DFT results

HSE06 gives monoclinic potassium chromium oxide (K2Cr3O10) [P21/c, No. 14] a calculated band gap of 3.45 eV.
HSE06 predicts that triclinic C12H6N4 [P-1, No. 2] has a calculated band gap of 3.53 eV.
HSE06 gives triclinic Ag4MgMo2Te8O24 [P1, No. 1] a calculated band gap of 2.45 eV.
r2SCAN gives orthorhombic TaNbW intermetallic [Fmm2, No. 42] a calculated band gap of 0.00 eV.
HSE06 gives tetragonal Sc5BSe4 [I4/m, No. 87] a calculated band gap of 0.00 eV.
r2SCAN+rVV10 gives tetragonal francium calcium chloride (Fr3Ca2Cl7) [I4/mmm, No. 139] a calculated band gap of 5.53 eV.
HSE06 predicts that monoclinic ferric borate (FeBO3) [P21/c, No. 14] has a calculated band gap of 3.81 eV.
HSE06 predicts that rhombohedral sodium dysprosium selenide (NaDySe2) [R-3m, No. 166] (remark: 4f levels left out) has a calculated band gap of 2.62 eV.
r2SCAN predicts that Sr2Mg5Al5 [Pmmm] has a calculated band gap of 0.00 eV.
HSE06 predicts that monoclinic Ag3VCl2F6 [C2/m, No. 12] has a calculated band gap of 1.26 eV.
r2SCAN predicts that Tl3AlCr2Se6 [C2/m] has a calculated band gap of 0.00 eV.
HSE06 predicts that monoclinic RbH2AsO3Se [Cm, No. 8] has a calculated band gap of 4.14 eV.
HSE06 gives trigonal AsP [P-3m1, No. 164] a calculated band gap of 0.24 eV. In the lab, P0.5As0.5 (alloy, Cmce) shows a band gap of 0.26 eV (absorption edge from polarised infrared reflection).
r2SCAN predicts that Sc6PdSe2 [Pnma] has a calculated band gap of 0.00 eV.
r2SCAN predicts that tetragonal TaV5Rh2 intermetallic [P-4m2, No. 115] has a calculated band gap of 0.00 eV.
HSE06 gives orthorhombic cesium cobalt manganese sulfide (Cs2CoMnS4) [Fddd, No. 70] a calculated band gap of 0.88 eV.
r2SCAN predicts that monoclinic Sr3PtAu3 intermetallic [C2/m, No. 12] has a calculated band gap of 0.00 eV.
HSE06 gives triclinic CuZn4(TeO3)4Cl2 [P-1, No. 2] a calculated band gap of 3.78 eV.
r2SCAN gives monoclinic V3CrRh intermetallic [C2/m, No. 12] a calculated band gap of 0.00 eV.
HSE06 gives tetragonal K5LiO2S [P4/mmm, No. 123] a calculated band gap of 2.52 eV.
HSE06 predicts that Rb2NaZnAs2 [Ibam] has a calculated band gap of 0.00 eV.
HSE06 gives CdCoBr4 [C2221] a calculated band gap of 3.93 eV.
r2SCAN+rVV10 predicts that orthorhombic cesium neodymium copper sulfide (CsNd2CuS4) [Cmcm, No. 63] (remark: 4f levels left out) has a calculated band gap of 1.04 eV.
HSE06 predicts that tetragonal calcium ruthenium gallium carbide (CaRu2Ga2C) [P4/mmm, No. 123] has a calculated band gap of 0.00 eV.
HSE06 predicts that rhombohedral GeV(BO3)2 [R-3, No. 148] has a calculated band gap of 3.20 eV.
GW (G0W0@r2SCAN) predicts that zinc-blende indium(III) phosphide has a calculated band gap of 1.45 eV. As measured, it has a band gap of 1.35 eV (cubic (-43m)).
HSE06 gives monoclinic rubidium gold iodide (RbAuI3) [C2/m, No. 12] a calculated band gap of 0.86 eV. As measured, it has a band gap of 1.11 eV (distorted double perovskite, monoclinic, powder absorption spectroscopy).
r2SCAN gives Pb2GeF8 [C2/m] a calculated band gap of 5.17 eV.
HSE06 predicts that triclinic Rb2RuBr2F4 [P-1, No. 2] has a calculated band gap of 2.13 eV.
HSE06 gives triclinic cesium rubidium iron chloride (CsRbFeCl4) [P-1, No. 2] a calculated band gap of 3.65 eV.
HSE06 predicts that tetragonal NiRh2Zn intermetallic [P4/mmm, No. 123] has a calculated band gap of 0.00 eV.
HSE06 gives rhombohedral caesium dichloroiodide (CsICl2) [R-3m, No. 166] a calculated band gap of 3.27 eV.